Computed values

* ZnFeO(PO4) [Cc]: r²SCAN+U and HSE06 elastic stiffness constant C44 58.7 GPa, elastic stiffness constant C55 61.3 GPa, elastic stiffness constant C66 43.8 GPa, elastic stiffness constant C15 22.8 GPa, elastic stiffness constant C25 -19.3 GPa, elastic stiffness constant C35 -12.4 GPa
* WVO4 [#2]: r²SCAN+U centroid of the V-projected phonon DOS 287 cm⁻¹, centroid of the W-projected phonon DOS 183 cm⁻¹, centroid of the O-projected phonon DOS 460 cm⁻¹
* rhombohedral tin monotelluride: r²SCAN+rVV10 vibrational free energy at 50 K 13 meV/atom, vibrational free energy at 100 K 3 meV/atom, vibrational free energy at 200 K -31 meV/atom, vibrational free energy at 298 K -78 meV/atom, vibrational free energy at 600 K -266 meV/atom, vibrational free energy at 1000 K -576 meV/atom
* Ca3SeO6 [#148]: r2SCAN meta-GGA Ca c-axis RMS displacement at 298 K 0.079 angstrom, 298 K rms displacement ⟨u_⊥c²⟩^(1/2) of calcium atoms 0.073 angstrom, Se c-axis RMS displacement at 298 K 0.062 angstrom, 298 K rms displacement ⟨u_⊥c²⟩^(1/2) of selenium atoms 0.058 angstrom, O c-axis RMS displacement at 298 K 0.083 angstrom, 298 K rms displacement ⟨u_⊥c²⟩^(1/2) of oxygen atoms 0.079 angstrom
* Pb3Sr2 [#127]: r2SCAN meta-GGA a-axis plasma energy 4.0 eV, plasma energy along the c axis 3.6 eV
* CsCl-type rubidium bromide [#221]: r²SCAN+rVV10 and r²SCAN strongest IR peak position 86 cm⁻¹, highest infrared intensity among the vibrational modes 104 km/mol, total infrared intensity 104 km/mol, highest longitudinal-optic (LO) polar mode frequency 129 cm⁻¹ [measured: RbBr (Fm-3m): zone-centre LO phonon = 3.804 THz, or 126.9 cm⁻¹]
* Cu2ZnGeSe4 [I-4]: r²SCAN + spin-orbit coupling (remark: The undoped crystal's own electrons and holes change the coefficient by 10 μV/K or more up to 10¹⁹ per cm³ at 600 K and up to 10²⁰ at 900 K, and the second set's often at heavier doping and lower temperature too. Those values, of which some even have their sign reversed, hang on the gap, and on giving electrons and holes the same relaxation time. r2SCAN usually makes a gap too narrow. HSE06 gives these bands a gap of 0.99 eV) intrinsic conductivity normalised by the relaxation time τ at 300 K 0.0047 ×10¹⁸ per Ω m s, intrinsic conductivity normalised by the relaxation time τ at 600 K 0.20 ×10¹⁸ per Ω m s, intrinsic conductivity normalised by the relaxation time τ at 900 K 0.94 ×10¹⁸ per Ω m s
* ZnHfN2 [I-42d], electrons: r²SCAN + spin-orbit coupling peak relaxation-time-normalized power factor at 600 K with S at least 100 μV K⁻¹ in absolute value 9.9 ×10¹⁰ W/(m K² s), peak relaxation-time-normalized power factor at 900 K with S at least 100 μV K⁻¹ in absolute value 23 ×10¹⁰ W/(m K² s)
* GaMg2SbN4 [#31]: r2SCAN meta-GGA (remark: signs depend on the cell's orientation) piezoelectric coefficient d15 6.1 pC/N, piezoelectric coefficient d24 4.2 pC/N, piezoelectric coefficient d31 2.2 pC/N, piezoelectric coefficient d32 4.1 pC/N, piezoelectric coefficient d33 -7.0 pC/N
* MnLaSbO [#129], 600 K: r2SCAN meta-GGA median mean free path of heat-carrying phonons 16 nm, median group velocity of heat-carrying phonons 2.1 km/s, median τ of heat-carrying phonons 7.6 ps
* WCl6 [P-3m1]: r²SCAN+rVV10 one-dimensional r.m.s. amplitude of vibration of tungsten atoms at 298 K 0.131 angstrom, one-dimensional r.m.s. amplitude of vibration of chlorine atoms at 298 K 0.169 angstrom
* IrSbTe [#198], electron carriers: r²SCAN + spin-orbit coupling (remark: The undoped crystal's own electrons and holes change the coefficient by 10 μV/K or more up to 10¹⁹ per cm³ at 900 K, and the second set's often at heavier doping and lower temperature too. Those values hang on the gap, and on giving electrons and holes the same relaxation time. r2SCAN usually makes a gap too narrow. HSE06 gives these bands a gap of 1.22 eV) Seebeck coefficient at 600 K and a carrier concentration of 1e+18 cm⁻³ -575 μV K⁻¹, Seebeck coefficient at 600 K and a carrier concentration of 1e+19 cm⁻³ -380 μV K⁻¹, Seebeck coefficient at 600 K and a carrier concentration of 1e+20 cm⁻³ -199 μV K⁻¹, Seebeck coefficient at 600 K and a carrier concentration of 1e+21 cm⁻³ -103 μV K⁻¹
* BaCeI4 [C2/c]: r²SCAN+U average volume per atom 42 Å³/atom [measured: volume = 40.05 Å³/atom (diffraction)]
* CaTe3O8 [C2/c], at 300 K: r2SCAN meta-GGA cubic anharmonic force as a percentage of the harmonic force at classical thermal displacements 13, percentage share of four-phonon interactions in the scattering of heat-conducting phonons 5, off-diagonal contribution to lattice thermal conductivity in percent 10
* C6H6CaCl2N2O [#7]: r²SCAN and r²SCAN+rVV10 (remark: signs depend on the cell's orientation) Pockels coefficient r33 -1.35 pm/V, Pockels coefficient r62 -0.61 pm/V, Pockels coefficient r31 0.30 pm/V, Pockels coefficient r53 0.29 pm/V, Pockels coefficient r42 0.13 pm/V, Pockels coefficient r51 -0.11 pm/V
* Cs2KCoCl6 [Immm]: r²SCAN+U+rVV10 average on-site harmonic force constant for cesium 18 N/m, average on-site harmonic force constant for potassium 57 N/m, average on-site harmonic force constant for cobalt 144 N/m, average on-site harmonic force constant for chlorine 58 N/m